{"formula": "cesium gold bromide Cs₅AuBr₄", "sg": "I4/mmm, #139", "case": "(100) facet, 10.2 Å thick film", "xc": "r²SCAN", "ionisation energy [eV]": 4.6}
{"formula": "Zr4S7Se", "sg": "Cm", "case": "sheet, 3 layers", "xc": "TASK", "CBM effective mass [m₀]": 0.54}
{"formula": "yttrium aluminum selenide Y₃AlSe₂", "sg": "Immm, #71", "case": "(001) facet, 12.7 Å thick film", "xc": "HSE06", "calculated E_gap [eV]": 0.0}
{"formula": "Mn₃CoFe₆Ni₆ intermetallic", "sg": "I4mm, #107", "xc": "PBEsol", "electronic density of states near the Fermi level (within about 0.4 eV) [states/eV per atom]": 1.248, "degree of spin polarisation around EF [%]": 8.41, "largest atomic spin magnetic moment [μB]": 2.929}
{"formula": "(100)-oriented CS₃Y₄ surface", "sg": "I4/mmm, #139", "case": "10.8 Å thick film", "xc": "PBEsol", "electronic density of states near the Fermi level (within about 0.2 eV) [states/eV per atom]": 0.279}
{"formula": "CdSnBi₂ intermetallic", "sg": "I4̄2d, #122", "case": "(110) facet, 7.1 Å thick film", "xc": "PET-OMAD-S (machine-learned potential)", "surface energy per unit area [J m⁻²]": 0.3}
{"formula": "BaRh2Ge2", "sg": "I4/mmm", "case": "(101) surface, 11.8 Å film", "xc": "PET-OMAD-S (machine-learned potential)", "surface energy per unit area [J m⁻²]": 1.2}
{"formula": "Zr₃Ru₄Ga intermetallic", "sg": "C2/m, #12", "xc": "r²SCAN", "electronic density of states near the Fermi level (within about 0.4 eV) [states/eV per atom]": 0.382}
{"formula": "Ru3Ge", "sg": "P63/mmc", "xc": "r²SCAN", "a [Å]": 5.460, "c lattice constant [Å]": 4.259, "crystallographic density Dx [g/cm3]": 11.35, "mean nearest-neighbor separation [Å]": 2.635, "mean bond length at the Ge site for 12-fold coordination [Å]": 2.682}
{"formula": "hafnium nickel germanide HfNiGe₂", "sg": "P4/nmm, #129", "case": "(100) facet, 9.5 Å thick film", "xc": "HISS+SOC", "E_vac − EF [eV]": 4.4}
{"formula": "WRh₃ intermetallic", "sg": "P6₃/mmc, #194", "case": "Ru_{Rh} defect, 1 in every 18 substituted", "xc": "r2SCAN+rVV10", "substitution energy E_sub [eV]": 0.1}
{"formula": "Ba4Cd4P4BrCl3", "sg": "R3m", "xc": "HSE06+D3(BJ)", "remark": "doubtful: it includes the strain energy of another functional's geometry", "mixing energy relative to BaCdPCl and BaCdPBr in the R3m structure [meV per atom]": 1.463}
{"formula": "α-O₈V₂Zn₃", "case": "Ca_{V} defect, 1 in every 4 substituted", "xc": "HSE06", "remark": "doubtful", "calculated max. energy gap near EF [eV]": 1.961, "net spin magnetic moment per cell [μB]": 3, "largest atomic spin magnetic moment [μB]": 0.818, "experimental value": "undoped O8V2Zn3 (Cmce): band gap = 2.96 eV (powder, UV-vis absorption edge with integrating sphere)"}
{"formula": "Sc3Au2Ga4", "sg": "C2/m", "case": "Ge substituting for Ga (next to 1 Au and 2 Ga), 1 in 16", "xc": "HSE06", "electronic density of states near the Fermi level (within about 0.4 eV) [states/eV per atom]": 0.347}
{"formula": "calcium gallium silicide Ca₃Ga₄Si₂", "sg": "C2/m, #12", "case": "(001) facet, 16.5 Å thick film", "xc": "r²SCAN", "E_vac − EF [eV]": 3.8}
{"formula": "calcium iridium boride Ca₃Ir₂B", "sg": "C2/c, #15", "xc": "r²SCAN", "electronic density of states near the Fermi level (within about 0.4 eV) [states/eV per atom]": 0.439}
{"formula": "Bi₃Ga₂SbTe₉", "sg": "Cm, #8", "case": "isolated sheet, 2-layer-thick film", "xc": "HSE03", "calculated minimum direct energy gap [eV]": 0.750}
{"formula": "hafnium titanium germanide Hf₂TiGe₂", "sg": "P4/mbm, #127", "case": "(100) facet, 10.3 Å thick film", "xc": "SG4", "E_vac − EF [eV]": 3.7}
{"formula": "vanadium tantalum niobium carbide VTaNbC₃", "sg": "I4mm, #107", "case": "(110) facet, 4.4 Å thick film", "xc": "r²SCAN", "electronic density of states near the Fermi level (within about 0.2 eV) [states/eV per atom]": 0.424}
{"formula": "PbMn2O6", "sg": "P-31m", "case": "(11-20) surface, 7.4 Å film", "xc": "r²SCAN", "remark": "not the ground state", "E_vac − EF [eV]": 6.6}
{"formula": "hexagonal close-packed Ni", "xc": "TASK", "magnetization M [μB/atom]": 0.7, "experimental value": "Ni (fcc, Fm-3m): saturation moment per atom = 0.61 μB (298 K)"}
{"formula": "iridium nickel antimonide IrNi₂Sb₆", "sg": "P3̄1m, #162", "case": "(112̄0) facet, 6.6 Å thick film", "xc": "MACE-MPA-0 (machine-learned potential)", "surface energy per unit area [J m⁻²]": 0.8}
{"formula": "V₇W₂Mo₂ intermetallic", "sg": "C2/m, #12", "case": "(001) facet, 11.4 Å thick film", "xc": "r2SCAN+rVV10", "electronic density of states near the Fermi level (within about 0.2 eV) [states/eV per atom]": 0.906}
{"formula": "BiHO₆Se₂", "case": "neutral V_{O} defect (site 4 of 6) in a sheet, 30-atom cell, μi = μi(pure element)", "xc": "PBEsol", "formation energy [eV]": 2.4}